DFT results

orthorhombic ZnSiN₂ (Pna2₁, orthorhombic) | PET-OMat-S (machine-learned potential) | formation enthalpy: -0.84 eV atom⁻¹
Mg5ZnSe6 (R3) | DFT (LDA) | formation enthalpy: -1.14 eV atom⁻¹
SrCaRu2O6 (I-42m) | SevenNet-l3i5 (machine-learned potential) | formation enthalpy: -1.76 eV atom⁻¹
fluorite-type PtAl2 (Fm-3m) | SevenNet-0 (machine-learned potential) | formation enthalpy: -0.95 eV atom⁻¹ [observed: formation enthalpy = -252 kJ/mol (quoted from the de Boer and Pretorius compilations)]
cubic Li₂CuBi (Fm3̄m, cubic) | RPBE | formation enthalpy: -0.21 eV atom⁻¹
cubic RbHgH₃ (Pm3̄m, cubic) | DFT-PBE (remark: doubtful: it includes the strain energy of another functional's geometry) | formation enthalpy: 0.11 eV atom⁻¹
VSnS₄, 2D sheet | vdW-DF-cx (remark: doubtful: it includes the strain energy of another functional's geometry) | formation enthalpy: -0.66 eV atom⁻¹
half-Heusler HfPtGe (F4̄3m, cubic) | DFT (LDA) | formation enthalpy: -1.02 eV atom⁻¹
orthorhombic ZnFeNiO₄ (Imma, orthorhombic) | DFT (r2SCAN) (remark: doubtful: it includes the strain energy of another functional's geometry) | formation enthalpy: -1.41 eV atom⁻¹
tetragonal NaSb₂NbO₆ (P4mm, tetragonal) | DFT-PBE (remark: doubtful: it includes the strain energy of another functional's geometry) | formation enthalpy: -1.59 eV atom⁻¹
La6AlSb (P4/mmm) | DFT (r2SCAN) | formation enthalpy: -0.47 eV atom⁻¹
zinc-blende BP (F4̄3m, cubic) | PET-OMat-S (machine-learned potential) | formation enthalpy: -0.42 eV atom⁻¹ [observed: formation enthalpy = -27.6 kcal/mol (cubic, 298 K)]
trigonal Pr₂O₃ (P3̄m1, trigonal) | MACE-MPA-0 (machine-learned potential) | formation enthalpy: -3.46 eV atom⁻¹ [observed: formation enthalpy = -1823.4 kJ/mol (hexagonal, 298 K)]
rhombohedral AgBiSe₂ (R3̄m, rhombohedral) | DFT-PBEsol | formation enthalpy: -0.26 eV atom⁻¹ [observed: AgBiSe2 (P-3m1): formation enthalpy = -94.1 kJ/mol (298 K, EMF)]
spinel CdAl₂O₄ | MACE-MPA-0 (machine-learned potential) | formation enthalpy: -2.58 eV atom⁻¹ [observed: formation enthalpy = -1917 kJ/mol, or -2.838 eV/atom (298 K, Kubaschewski's thermochemical tables)]
trigonal Cd₂ZnI₆ (P3̄m1, trigonal) | PET-OMAD-S+D3(BJ) (machine-learned potential) | formation enthalpy: -0.85 eV atom⁻¹
rhombohedral Fe₂Pt (R32, rhombohedral) | optB86b-vdW (remark: doubtful: it includes the strain energy of another functional's geometry) | formation enthalpy: -0.02 eV atom⁻¹
Pb3Zn2SeTe4 (C2/m) | PET-MAD-S 1.6 (machine-learned potential) | formation enthalpy: -0.45 eV atom⁻¹
hexagonal SmFe₉Zn₂ (P6₃/mmc, hexagonal) | DFT-PBE | formation enthalpy: 0.08 eV atom⁻¹
trigonal ordered Hg₀.₅Zn₀.₅S (P3m1, trigonal) | PET-OMAD-S+D3(BJ) (machine-learned potential) | formation enthalpy: -0.52 eV atom⁻¹
tetragonal Cd₃Mn₂O₇ (I4/mmm, tetragonal) | PBE+U | formation enthalpy: -1.42 eV atom⁻¹
cubic Mo₆GaP (Pm3̄, cubic) | PET-OMAD-S (machine-learned potential) | formation enthalpy: -0.24 eV atom⁻¹
hexagonal ordered W₀.₇₅Mo₀.₂₅Te₂ (P6̄m2, hexagonal) | DFT (LDA) (remark: doubtful: it includes the strain energy of another functional's geometry) | formation enthalpy: -0.13 eV atom⁻¹
CoZnTe2 (R-3m) | DFT (r2SCAN) (remark: doubtful: it includes the strain energy of another functional's geometry) | formation enthalpy: -0.02 eV atom⁻¹